Simulation summary

Compound	Space group	System	observed	Functional	Remark	Result
S	No. 15	biaxial ε_∥ = +1.5%, (100) plane	-	HSE06+D3	-	m_e* 1.09 mₑ
TiWNi2Si2	No. 11	at 10 gigapascals	-	r2SCAN	-	density of states N(E) averaged over approximately E_F ± 0.4 eV 0.570 states/eV per atom
WCr10	No. 12	biaxial ε_∥ = +1%, (010) plane	-	HSEsol	-	calculated energy band gap 0.00 eV
Hf2MoMn3	No. 166	-	-	SCAN	doubtful	calculated energy band gap 0.00 eV
MnCoGa	No. 107	-	-	RPA@PBEsol	doubtful: it includes the strain energy of another functional's geometry	heat of formation -0.15 eV per atom
SrS	No. 221	at 4.5 gigapascals	SrS (NaCl type, Fm-3m) at ambient pressure: smallest direct gap = 4.83 eV (single crystal, 2 K, direct gap at X point)	HSE06	-	calculated E_g (direct) 2.835 eV; harmonic average of the effective mass of holes over crystal directions 0.399 mₑ
Y2Ni2Zn	No. 71	+0.75% [100]/[010] shear strain	-	vdW-DF2	-	density of states N(E) averaged over approximately E_F ± 0.2 eV 0.708 states/eV per atom
NaMnO2	No. 13	+1.5% uniaxial deformation along [001]	unstrained NaMnO2 (C2/m): volume = 10.70 Å³/atom (diffraction)	PBEsol	-	average volume per atom 10.7 Å³/atom